With PET-OMat-S (machine-learned potential), we obtain for Au2NiIn in I4/mmm a V/N of 17 Å³/atom.
Calculations on CsTlPb2Cl6 in R3 with LAK yield a hole eff. mass (directional harmonic avg.) of 0.413 m_e.
Calculations on BaHfRuAs2 in I-4m2 with SevenNet-0 (machine-learned potential) yield an elastic stiffness constant C44 of 15.51 GPa, a Poisson's ratio (Voigt–Reuss–Hill average) of 0.391, a speed of sound (longitudinal, polycrystalline) of 3.047 km/s, a transverse sound velocity vt of the polycrystalline aggregate of 1.289 km/s and a ΘD (elastic) of 151.2 K.
Calculations on Ba2NF in R-3m with r²SCAN+D4 (remark: without LO-TO splitting) yield an ω_max(Γ) of 393 1/cm.
With PBEsol+DMFT, we obtain for Ta5Fe in P4/mmm a theoretical band gap of 0.0 eV.
With SG4, we obtain for MoWV8 in P-1 a V/N of 14 Å³/atom.
With DD-r²SCANH+SOC, we obtain for ZnIn4P4Se in R3m a theoretical band gap of 1.4 eV.
With HSEsol, we obtain for MnAu2Ga in Fm-3m (keeping the MnCu2Ga lattice) a density of states N(E) averaged over approximately EF ± 0.2 eV of 0.263 states/eV per atom, a spin polarization ratio near the Fermi energy of -23.67 % and a maximum atom-resolved spin moment of 4.034 Bohr magnetons.
Calculations on Hf6C in P-31m with PET-MAD-S 1.6 (machine-learned potential) yield a bulk modulus K of 101 GPa.
With DFT-PBEsol, we obtain for Cd3In3Bi3SeS2 in Cm a density of states N(E) averaged over approximately EF ± 0.4 eV of 0.111 states/eV per atom, a Hill-averaged shear modulus GH of 12.95 GPa, an E_Hill of 35.18 GPa, a Poisson's ratio (Voigt–Reuss–Hill average) of 0.359, a speed of sound (longitudinal, polycrystalline) of 3.046 km/s and a transverse sound velocity vt of the polycrystalline aggregate of 1.431 km/s.
With GFN1-xTB (tight binding), we obtain for Pb3MgSe2Te2 in R3m a V/N of 26 Å³/atom.
Calculations on B8 aluminium arsenide (+1% [0001] uniaxial strain) with BEEF-vdW yield a density of states N(E) averaged over approximately EF ± 0.2 eV of 0.218 states/eV per atom, an average band velocity magnitude at EF of 6.463 10⁵ m/s, an E_strained − E_unstrained of 0.621 meV atom⁻¹ and an applied uniaxial stress (σ > 0 for tension) of 0.886 GPa.
With r²SCAN+D3(BJ)-ATM, we obtain for Zn3SbI3 in Pm a V/N of 33 Å³/atom.
With DFT-r2SCAN, we obtain for CeZrPd2Sb2 in C2/m (-3% [11-20] uniaxial strain) a maximum atom-resolved spin moment of 0.975 Bohr magnetons.
With r²SCAN+rVV10, we obtain for 2H-barium nickel trioxide (-2% [0001] uniaxial strain) a V/N of 13 Å³/atom. In the lab, unstrained BaNiO3 (P63/mmc) shows a volume of 13.20 Å³/atom (diffraction).
Calculations on Na2PbOTe in P4/mmm with DFT-r2SCAN yield a crystallographic density Dx of 5.973 g cm⁻³, a mean nearest-neighbour distance of 2.577 angstrom, a length of lattice vector a of 4.713 angstrom, a c-axis lattice parameter of 4.965 angstrom and an average nearest-neighbor distance at the 2-coordinate Pb site of 2.483 angstrom.
Calculations on β-cristobalite silicon(IV) oxide in I-42d (+1.6% (001) biaxial strain) with DFT-HSE06 yield a V/N of 16 Å³/atom. In the lab, unstrained SiO2 (P3221) shows a volume of 12.56 Å³/atom (298 K, diffraction).
With LAK, we obtain for Sr2Ge4Sb3As in Cm (remark: doubtful: it includes the strain energy of another functional's geometry) a formation energy from the elements of -0.2 eV/atom.
With DFT-PBEsol, we obtain for CsAuMnTe2 in Cmme (remark: not the ground state) a formation energy from the elements of -0.4 eV/atom.
With optB86b-vdW, we obtain for CsRbLi2HfSe4 in P2 a theoretical band gap of 2.7 eV.
With DFT-PBEsol, we obtain for HgSnAs2 in I-42d a formation energy from the elements of 0.0 eV/atom.
Calculations on Nb6InBi in Pm-3 with PBEsol+SOC yield a density of states N(E) averaged over approximately EF ± 0.2 eV of 1.319 states/eV per atom.
Calculations on TiCoBi in F-43m with DFT-r2SCAN yield an elastic stiffness constant C44 of 50.43 GPa, a Poisson's ratio (Voigt–Reuss–Hill average) of 0.302, a speed of sound (longitudinal, polycrystalline) of 4.735 km/s, a transverse sound velocity vt of the polycrystalline aggregate of 2.521 km/s and a ΘD (elastic) of 320.5 K.
Calculations on Cs3NbSeTe3 in R3m with HLE17 yield a theoretical Eg^dir of 1.659 eV.